We ran r²SCAN on Ge3Si5 (space group R3m) and found that its softest optical mode frequency at q = 0 (negative if unstable) is 64.32 cm^-1.

We ran PBEsol on NaAg5Po2F2 (space group I4/mmm) and found that its electronic DOS in a window of about ±0.4 eV centered on the Fermi energy is 0.173 states/eV per atom.

We ran rVV10 on ordered Ba0.5Sr0.5LaAu4 (space group Immm) and found that its computed energy band gap is 0.00 eV.

We ran r²SCAN on FeB-type zirconium monogermanide and found that its softest optical mode frequency at q = 0 (negative if unstable) is 102.7 cm^-1.

When Ti2NP (space group P63/mmc) is calculated with PET-OMat-S (machine-learned potential), the bulk modulus B is 189 GPa.

When ordered CdS0.25Se0.75 (space group Pmmm) (in the Sn4SSe3 lattice) is calculated with r²SCAN (remark: without LO-TO splitting), the top zone-centre optical mode is 158 cm^-1.

When ZrPtIn (space group P63/mmc) is calculated with HISS, the electronic DOS in a window of about ±0.2 eV centered on the Fermi energy is 0.323 states/eV per atom.

We ran SCAN on AlInSi2O7 (space group C2) and found that its hole eff. mass (directional harmonic avg.) is 2.305 m₀.

When ZrTiGe (space group P4/nmm) is calculated with r²SCAN, the ρ × λ parallel to the c axis is 37.40 10⁻¹⁶ Ω m² and the ΔE (vs. P-62m phase) is 11.73 meV/atom.

We ran PET-MAD-S 1.6 (machine-learned potential) on Hf5AlN4 (space group I4/m) (at 6 gigapascals) and found that its softest optical mode frequency at q = 0 (negative if unstable) is 65.57 cm^-1.

When Mg3FeO4 (space group Pm-3m) is calculated with r²SCAN (remark: not the ground state), the maximum atom-resolved spin moment is 3.449 μB.

We ran HSE06 on Si3C (space group C2/m) (-1.5% biaxial strain in the (001) plane) and found that its electronic DOS in a window of about ±0.2 eV centered on the Fermi energy is 0.128 states/eV per atom, its strain-induced change in total energy is 4.324 meV/atom and its average in-plane stress (σxx + σyy)/2 (tensile > 0) is -3.032 GPa.

When YScO3 (yttrium orthoscandate) (space group Pnma) is calculated with PBEsol (remark: without LO-TO splitting), the top zone-centre optical mode is 658 cm^-1.

We ran optB88-vdW on 1T-tantalum disulphide (uniaxial [11-20] strain of +2.4%) (remark: without LO-TO splitting) and found that its top zone-centre optical mode is 363 cm^-1. In the lab, unstrained TaS2 (2H, P63/mmc) shows a highest zone-centre phonon of 400 cm⁻¹ (Raman spectroscopy).

We ran r²SCAN+SOC on ZnTa3B8 (space group P6/mmm) and found that its ΔHf is -0.44 eV per atom.

When FeRh2In (space group R-3m) is calculated with r²SCAN (remark: not the ground state), the electronic DOS in a window of about ±0.4 eV centered on the Fermi energy is 0.592 states/eV per atom and the maximum atom-resolved spin moment is 3.552 μB.